{"compound": "MnP", "system": "(001) film, about 9 Å thick, with B for the outermost P", "method": "PBE", "nearest-neighbor distance averaged over all atoms [Å]": 2.167, "distance between the outermost atomic planes [Å]": 6.660, "first-neighbor distance from a substitutional site to the film's host atoms [Å]": 2.068}
{"compound": "Cd2 S2 Se1 Zn1 (010)", "space_group": "Imm2, No. 44", "system": "18.2 Å slab", "method": "PBEsol", "nearest-neighbor distance averaged over all atoms [Å]": 2.397, "separation of the film's two opposite outermost atomic planes [Å]": 16.33, "minimum interatomic distance [Å]": 2.293}
{"compound": "S1 Se3 Sn2", "system": "vanadium dopant on a tin site (next to 6 Se) in a sheet, 1 of 12 replaced", "method": "PBEsol", "work function [eV]": 6.14}
{"compound": "L11 CuNi (11-20)", "space_group": "R-3m, No. 166", "system": "6.2 Å slab", "method": "PBEsol", "γ_surf [J/m2]": 2.38}
{"compound": "Pt1 S2", "space_group": "P-3m1, No. 164", "system": "nanosheet, 4-layer-thick film", "method": "PBEsol", "ionization potential (IP) [eV]": 5.11}
{"compound": "As1 Sb1 (11-20)", "space_group": "R3m, No. 160", "system": "10.1 Å slab", "method": "r2SCAN", "γ_surf [J/m2]": 0.52}
{"compound": "Al1 B1 N2", "system": "O_N (next to 2 B) in a sheet, 1 of 16 replaced", "method": "PBE", "cell parameter a [Å]": 2.784, "cell length b [Å]": 4.999, "distance between the outermost atomic planes [Å]": 0.000, "mean dopant–neighbour distance over the 2 closest atoms [Å]": 1.703, "change in the in-plane area per atom [%]": 0.419}
{"compound": "B1 Ga1 S2", "space_group": "P-6m2, No. 187", "method": "rev-vdW-DF2", "cell parameter a [Å]": 3.287, "lattice constant c [Å]": 14.76}
{"compound": "NbSiC2", "space_group": "R3m", "system": "Bi substituting for Si, 1 in 7", "method": "PBE", "remark": "doubtful: it includes the strain energy of another functional's geometry", "substitutional energy [eV]": 3.05}
{"compound": "Al1 In2 N5 Sc1 Y1", "space_group": "Imm2, No. 44", "method": "LDA", "remark": "doubtful: it includes the strain energy of another functional's geometry", "ΔE_mix vs. Imm2 Sc2In2AlN5 and Imm2 Y2In2AlN5 [meV/atom]": -0.384}
{"compound": "H2 Mg1 Ni1", "space_group": "P4/mmm, No. 123", "system": "neutral v_Mg, biaxial ε∥ = +1%, (001) plane in the ordered lattice's basis, cell size 32 atoms", "method": "PBEsol", "DOS near EF (about ±0.4 eV) [states/eV per atom]": 0.178}
{"compound": "AgCrSe2", "space_group": "R3m", "system": "(11-20) surface, 3.8 Å film", "method": "PBE", "nearest-neighbor distance averaged over all atoms [Å]": 2.466, "separation of the film's two opposite outermost atomic planes [Å]": 2.443, "minimum interatomic distance [Å]": 2.403}
{"compound": "Co1 Ni1 Si2 (010)", "space_group": "Pmc21, No. 26", "system": "17.3 Å slab", "method": "LDA", "remark": "doubtful: it includes the strain energy of another functional's geometry", "γ_surf [J/m2]": 3.64}
{"compound": "Ti2Ga", "space_group": "P63/mmc", "system": "(10-10) surface, 11.6 Å film", "method": "PBEsol", "work function [eV]": 3.92}
{"compound": "Sb4Te5Se", "space_group": "Pm", "method": "LDA", "computed ε(lowest unoccupied) − ε(highest occupied) [eV]": 0.130}
{"compound": "C3 Ge4 Si3", "space_group": "Cm, No. 8", "method": "GFN1-xTB (tight binding)", "DOS near EF (about ±0.4 eV) [states/eV per atom]": 0.185}
{"compound": "Co1 Te2", "space_group": "Pnnm, No. 58", "method": "PBEsol", "DOS near EF (about ±0.4 eV) [states/eV per atom]": 0.731}
{"compound": "Co1 Fe1 P1", "space_group": "Pnma, No. 62", "method": "PBE", "magnetic moment per atom [μ_B/atom]": 0.64}
{"compound": "Ge2SSe", "space_group": "P21/m", "system": "sheet, 3 layers", "method": "rev-vdW-DF2", "cleavage energy Ecl [J/m2]": 0.51}
{"compound": "Bi3 Pt2 Sb1", "space_group": "R-3, No. 148", "method": "r2SCAN", "DOS near EF (about ±0.4 eV) [states/eV per atom]": 0.277}
{"compound": "Cd2BiSbGa2S8", "space_group": "C2", "method": "r2SCAN+D3(BJ)", "remark": "doubtful: it includes the strain energy of another functional's geometry", "ΔE_mix vs. I-4 CdBiGaS4 and I-4 CdSbGaS4 [meV/atom]": 0.330}
{"compound": "La4 S3 Se3", "space_group": "Pmc21, No. 26", "method": "PBE+D3(BJ)", "arithmetic mean of the Voigt and Reuss shear moduli [GPa]": 34.24, "Young's modulus (Voigt–Reuss–Hill average) [GPa]": 88.01, "Poisson's ratio (Voigt–Reuss–Hill average)": 0.285}
{"compound": "Al2 B1 Ga1 N1 P3", "space_group": "Amm2, No. 38", "system": "O_N, 1 of 4 replaced", "method": "PBEsol", "remark": "doubtful", "substitutional energy [eV]": -1.85}
{"compound": "4H-SnS2", "space_group": "P63mc, No. 186", "system": "nanosheet, 1-layer slab", "observed": "bulk SnS2 (4-layer polytype, P63mc): band gap = 2.22 eV (optical absorption)", "method": "LDA (VWN)", "computed band gap [eV]": 1.38}